Calculations on Mo3P (I-42m) (+0.8% uniaxial strain along [100]) with DFT-PBEsol yield a lattice constant c of 4.791 Å, a density of 9.273 g/cm³, a mean distance to the nearest neighbour of 2.455 Å, a shortest distance from Mo to its first shell of neighbours of 2.424 Å, a longest distance from Mo to its first shell of neighbours of 3.191 Å and a mean transverse strain of -0.272 %. Experimentally, unstrained Mo3P (tetragonal alpha-V3S type, I-42m) has a = 9.791, c = 4.826 Å (300 K, powder XRD). Experimentally, unstrained Mo3P (tetragonal, I-42m) has a density of 9.07 g/cm³.
Calculations on AlGaNSb (Pmc21) with DFT-HSE06 yield a calculated band gap of 0.00 eV.